compound	space group	method	remark	result	measured
ZrNb	P4/nmm, #129	r2SCAN meta-GGA	-	density 7.43 g/cm³; cohesive energy 6.01 eV/atom; states at Fermi level 1.384 per eV per atom	-
K2Bi2Ta2WO12	Aea2, #41	HSE06 hybrid DFT	-	calculated band gap 1.94 eV	-
Cu2Al2Si3P7	C2, #5	r2SCAN meta-GGA	-	net magnetic moment 0.00 μB per atom	-
Nb2BeB2	Cmcm, #63	r2SCAN meta-GGA	-	volume 10.6 Å³ per atom	-
LiMg2Sn	Fm-3m, #225	r2SCAN meta-GGA	-	density 3.39 g/cm³; energy above competing phases 143 meV/atom; cohesive energy 2.22 eV/atom; states at Fermi level 0.47 per eV per atom	-
Zr3Co3Sb4	Fdd2	r2SCAN meta-GGA	-	largest atomic moment 0.53 μB; magnetisation 0.07 T; size of the spin polarisation at Fermi level 3 %	-
Nb5Au2Cd	P4/mmm, #123	r2SCAN meta-GGA	-	density 11.04 g/cm³; energy above competing phases 42 meV/atom; cohesive energy 5.11 eV/atom; states at Fermi level 0.83 per eV per atom	-
CaZnPF	P4/nmm, #129	a fit to the RPA's screening (on r2SCAN's bands)	-	inverse range of the screening 1.29 Å⁻¹	-
PbSnS2	R-3m, #166	r2SCAN+rVV10	-	net magnetic moment 0.00 μB per atom	-
Cs2TeSe2	Imm2, #44	r2SCAN+rVV10	without LO-TO splitting	highest zone-center phonon frequency 181 cm⁻¹	-
KBaP	P-62m, #189	HSE06 hybrid DFT	-	calculated least direct gap 1.31 eV	-
VCrH3	Cmme, #67	r2SCAN meta-GGA	-	formation energy -0.11 eV per atom	-
tellurium dioxide	P6_2, #171	HSE06 hybrid DFT	-	electronic permittivity 3.96; lowest optical vibration at Γ 65 cm⁻¹; highest vibration at Γ, with the longitudinal shift 780 cm⁻¹	TeO2 (alpha, tetragonal paratellurite, P41212): electronic permittivity 5.38 (single crystal, along c, 300 K, FT-IR reflectance)
Ba2AsI	R-3m, #166	r2SCAN+rVV10	-	volume 41.2 Å³ per atom	-
Hf3SiN	Cmcm, #63	r2SCAN meta-GGA	-	volume 15.8 Å³ per atom	-
Na2Si3O7	P21/c	HSE06 hybrid DFT	-	calculated least direct gap 6.20 eV	-
Ba2TiNbO5S	P4mm, #99	r2SCAN meta-GGA	-	largest atomic moment 0.29 μB; magnetisation 0.00 T; size of the spin polarisation at Fermi level 0.0 %; lead of parallel spins over the best other order -9 meV per magnetic atom	-
NbMoSb	I4/mmm, #139	r2SCAN meta-GGA	-	volume 19.8 Å³ per atom	-
scandium triiodide	R-3, #148	r2SCAN+rVV10	-	formation energy -1.44 eV per atom	formation enthalpy -552 kJ/mol (FeCl3 type, 298 K)
HgIr2S4	Fd-3m, #227	r2SCAN meta-GGA	-	change of the mean refractive index with pressure -11.49 10⁻³ per GPa; largest stress-optic coefficient 49.22 per TPa; largest acousto-optic figure of merit for longitudinal sound 75.28 10⁻¹⁵ s³/kg; largest Brillouin figure n⁷p²/ρv 16.9 10⁻⁹ m² s/kg	-
Ge7SiAs8Se8	Fdd2, #43	r2SCAN+rVV10	-	volume 25.9 Å³ per atom	-
BaScTe2	P63/mmc	a learned potential, which relaxed it where DFT didn't	-	volume, as a learned potential alone relaxes it 31.75 Å³ per atom; formation energy, as a learned potential alone relaxes it -1.595 eV per atom; energy above rivals, as a learned potential alone relaxes it 108 meV per atom	-
Na3VO4	Pmn21	r2SCAN meta-GGA	-	volume 14.7 Å³ per atom	-
CsLiBi2	R-3m, #166	r2SCAN meta-GGA	-	net magnetic moment 0.00 μB per atom	-